First-principles data

According to HSE, Sn6Te5S (space group C2/m, No. 12) has a calculated band gap with SOC of 0.00 eV.

At the r²SCAN level, Sc2FeSn6 (space group Cmmm, No. 65) shows a calculated band gap with SOC of 0.00 eV.

At the HSE level, LiAlSbS4 (space group Imma, No. 74) shows a calculated band gap with SOC of 0.00 eV.

At the HSE level, Ba3Cu2Sb4 (space group C2/m, No. 12) shows a calculated band gap with SOC of 0.00 eV.

According to HSE, TiTaN (space group P3m1, No. 156) has a calculated band gap with SOC of 0.00 eV.

According to r²SCAN, TaFe2Pd (space group P4/mmm) has a calculated band gap with SOC of 0.00 eV.

According to HSE, Cs8Br3Cl4F (space group C2/m, No. 12) has a calculated band gap with SOC of 5.72 eV.

At the r²SCAN level, MnAu14Sb (space group Amm2, No. 38) shows a calculated band gap with SOC of 0.00 eV.

At the r2SCAN+rVV10 level, Sr2La4Bi3O2 (space group I4/mmm, No. 139) shows a calculated band gap with SOC of 0.00 eV.

At the r²SCAN level, ScPd2Sb (space group I4/mmm) shows a calculated band gap with SOC of 0.00 eV.

At the r²SCAN level, HfZr2NiCu2Al3 (space group Amm2, No. 38) shows a calculated band gap with SOC of 0.00 eV.

According to r²SCAN, CaYbC2Br (space group P-1, No. 2) has a calculated band gap with SOC of 0.00 eV.

According to r²SCAN, YbCdSn (space group P-62m, No. 189) has a calculated band gap with SOC of 0.00 eV. In experiments on it, the band gap is 0 eV (a metal, no gap).

At the r²SCAN level, La2IrCu3Ga4 (space group P-4m2, No. 115) shows a calculated band gap with SOC of 0.00 eV.

At the r²SCAN level, PdAu (space group Pm-3m, No. 221) shows a calculated band gap with SOC of 0.00 eV.

According to r²SCAN, Hf3Ni2IrGa3 (space group P-62m, No. 189) has a calculated band gap with SOC of 0.00 eV.